W2Mo2SSe7 in P3m1, neutral S-on-W antisite (site 2 of 2), 36-atom cell; PBE+D3(BJ); mean radial displacement of the defect's first coordination shell (positive outward) 0.064 Å; displacement d_max of the most displaced host atom 0.117 Å
Ga3Te2Se in Cm, sheet, 1 layer; PBE+D3(BJ) (remark: doubtful); ionisation energy 5.20 eV
MgZnSiO4 in #24, neutral V_Si, 28-atom cell; PBE0@PBE; theoretical HOMO-LUMO gap 2.751 eV; net magnetic moment of the simulation cell (spin only) 4 μB; maximum spin magnetic moment on a single atom 0.462 μB
Ge2Si3 in #160, neutral Si_Ge (site 1 of 4), 40-atom cell; DFT (PBE); mean radial displacement of the defect's first coordination shell (positive outward) -0.039 Å; displacement d_max of the most displaced host atom 0.047 Å
fcc Ag, neutral N_i, 27-atom cell, from the pure elements; PET-OMAD-S (machine-learned potential); formation enthalpy 3.23 eV
molybdenum tungsten oxide (MoW2O9) in #65; PET-MAD-S 1.6 (machine-learned potential) (remark: doubtful: the cell and its end members may not have kept one structure); energy relative to the composition-weighted average of WO3 and MoO3 in their P6/mmm forms 4.993 meV per atom
indium aluminum gallium sulfide (InAlGa2S6) in #8, (010) slab, 7.4 Å film; DFT (PBEsol); average distance from each atom to its closest neighbor 2.278 Å; z_max − z_min of the slab's atomic positions 6.400 Å; shortest interatomic distance 2.184 Å
ScIn2AlN4 in P-42m, Cd substituting for In, 25% Cd; DFT (PBE); net magnetic moment of the simulation cell (spin only) 1 μB; maximum spin magnetic moment on a single atom 0.166 μB
vanadium tin sulfide (VSn2S6) in #12, free-standing 2D crystal, 2 layers; DFT-LDA; net spin moment 0.09 Bohr magnetons per atom
spinel CdCr2S4 in Fd-3m, neutral S vacancy, 28-atom cell, from the pure elements; DFT (PBE); formation enthalpy 2.68 eV
alpha-PtO2 in #164, free-standing 2D crystal, 1 layer; DFT (PBEsol); ionisation energy 6.97 eV
indium aluminum carbide (InAl3C3) in #187; MS2; density of states within about 0.4 eV of the Fermi energy 0.234 states/eV per atom
potassium bismuth sulfide (K3BiS4) in #36; PBE0; theoretical bandgap 2.91 eV
barium germanide (BaGe3) in #194; r2SCAN meta-GGA; density of states within about 0.4 eV of the Fermi energy 0.281 states/eV per atom
cesium iodide (CsI3) in #62, (001) slab, 15.1 Å film; DFT-LDA; theoretical direct band gap 1.892 eV [measured: bulk CsI3 (Pnma): band gap 1.79 eV (single crystal)]
lead cadmium iodide (PbCdI4) in #156; PBE+D3(BJ); cell parameter a 4.367 Å; c-axis lattice parameter 13.93 Å
tin oxide (SnO) in #57, free-standing 2D crystal, 2 layers; rev-vdW-DF2; ionisation energy 5.21 eV [measured: SnO (P4/nmm): ionisation energy 4.65 eV (film, p-type, measured in air, photoelectron spectroscopy in air)]
intermetallic CsGa3 in #119; PET-OMat-S (machine-learned potential); volume per atom 27.2 A^3/atom [measured: volume 26.96 Å³/atom (diffraction)]
ZrTa2C3 in P-3m1, (10-10) surface, 11.0 Å film; optB88-vdW; work function Φ 4.76 eV
(110) zinc-blende BP surface, 6.4 Å film; HSE06@PBE; theoretical bandgap 1.43 eV [measured: bulk BP (F-43m): band gap 2.1 eV]
fcc Mg, Au_Mg, 1 in 27; rSCAN; energy of substitution -1.09 eV
TiNbO4 in Cmmm, (100) surface, 16.6 Å film; DFT (PBE) (remark: doubtful: it includes the strain energy of another functional's geometry); surface energy σ 0.64 J m⁻²
Na4TlCl4Br in #166; DFT (PBEsol); volume per atom 24.5 A^3/atom
(010) orthorhombic BaCl2 surface in #62, 9.4 Å film; DFT (PBE); ionisation energy 6.86 eV
InGa4AlN6 in P3m1, neutral Ga vacancy (site 4 of 4), 36-atom cell; DFT (PBE) (remark: doubtful: the moment doesn't fit the electron count, so bands are partly filled on this k-mesh); net magnetic moment of the simulation cell (spin only) 2.75 μB; maximum spin magnetic moment on a single atom 0.278 μB
indium telluride (InTe) in #160, free-standing 2D crystal, 1 layer; PBE+D3(BJ); E_vac − E_CBM 3.86 eV
β-GaSe, neutral V_Se, 32-atom cell; PBE+D3(BJ); mean radial displacement of the defect's first coordination shell (positive outward) -0.206 Å; displacement d_max of the most displaced host atom 0.211 Å
Ta2Si in I4/mcm, (101) surface, 5.9 Å film; r2SCAN meta-GGA; work function Φ 3.91 eV
(100) intermetallic CoPd surface in #12, 8.7 Å film; MEAM (force field); surface energy σ 1.83 J m⁻²
NaLiTaNbO6 in #146; DFT (PBEsol); me* 1.23 m₀
intermetallic MoFe2Al in #139, neutral Al_Mo, 32-atom cell; DFT (PBEsol); density of states within about 0.4 eV of the Fermi energy 0.685 states/eV per atom; net magnetic moment of the simulation cell (spin only) 0.004 μB; maximum spin magnetic moment on a single atom 0.759 μB
(11-20) CdZnNF surface in #156, 10.2 Å film; SevenNet-0 (machine-learned potential); surface energy σ 0.42 J m⁻²